DFT results

Q: What does DFT-PBE give for Y2GeSiO7 [No. 8] (+0.5% biaxial strain in the (010) plane)?
A: The energy relative to the unstrained cell is 0.402 meV/atom and the mean in-plane stress, positive in tension is 1.062 GPa.

Q: What does DFT-PBEsol give for beta-ZnP2O6 (+1% uniaxial strain along [010])?
A: The energy relative to the unstrained cell is 0.161 meV/atom and the uniaxial stress, positive in tension is 0.679 GPa.

Q: What does DFT-r2SCAN give for In3Ru [No. 136] (+1.5% uniaxial strain along [001])?
A: The lattice constant a is 6.999 Å, the lattice constant c is 7.416 Å, the density is 8.145 g/cm³, the mean distance to the nearest neighbour is 2.672 Å, the shortest distance from In to its first shell of neighbours is 2.643 Å and the longest distance from In to its first shell of neighbours is 2.798 Å.
Experiment gives unstrained In3Ru (P42/mnm) a = 7.003, c = 7.247 Å (diffraction).

Q: What does DFT-PBEsol give for Si6Ge3CSn2 [No. 1] (+2% biaxial strain in the (010) plane)?
A: The lattice constant a is 6.832 Å, the lattice constant b is 6.718 Å, the lattice constant c is 6.860 Å, the density is 4.181 g/cm³, the mean distance to the nearest neighbour is 2.239 Å and the shortest distance from C to its first shell of neighbours is 1.968 Å.

Task: estimate the HSEsol result for HfSi3O8 [No. 65].
Answer: calculated smallest direct gap 5.049 eV

Q: What does PW91 give for bcc Na (at 6 GPa)?
A: The density of states within about 0.2 eV of the Fermi level is 0.364 states/eV per atom, the mean Fermi velocity is 11.92 10⁵ m/s, the Drude plasma energy (mean over directions) is 7.188 eV and the resistivity times mean free path, ρλ (mean over directions) is 10.97 10⁻¹⁶ Ω m².
When Na (Im-3m) at ambient pressure is measured, the plasma energy is 5.91 eV (from optical plasma edge, core polarisation neglected).

Q: What does rigid-ion Morse (force field) give for GeTiO4 [No. 216]?
A: The volume is 22.0 Å³/atom.

Q: What does PET-MAD-S 1.6 (machine-learned potential) give for Ga2PSb [No. 156]?
A: The lowest optical phonon at the zone centre (negative if imaginary) is 60.59 cm⁻¹.

Q: What does DFT-PBE give for MoW [No. 65] (-2% biaxial strain in the (010) plane)?
A: The longest distance from W to its first shell of neighbours is 2.764 Å and the strain normal to the (010) plane is 1.797 %.

Q: What does MACE-MPA-0 (machine-learned potential) give for AlIn3SbP3 [R3m]?
A: The energy of formation is -0.24 eV/atom.

Q: What does HSEsol give for Ti2LaNaO6 [No. 65]?
A: The calculated smallest direct gap is 3.401 eV.

Task: estimate the DFT-r2SCAN result for ReMoS2Se2 [No. 187].
Answer: net moment 0.13 μB/atom